{"compound": "rock salt ZrC", "method": "GGA-PBEsol", "V/N [A^3/atom]": 12.7, "experimental value": "volume = 12.98 Å³/atom (298 K, diffraction)"}
{"compound": "ordered Zn0.5Cd0.5S", "space_group": "P-4m2, no. 115", "method": "PBEsol+D3(BJ)", "V/N [A^3/atom]": 21.0}
{"compound": "Ta3Nb3CP5", "space_group": "R32, no. 155", "method": "PET-OMat-S (machine-learned potential)", "V/N [A^3/atom]": 18.6}
{"compound": "ScNbO4", "space_group": "I41/a, no. 88", "method": "GGA-PBEsol", "V/N [A^3/atom]": 10.8}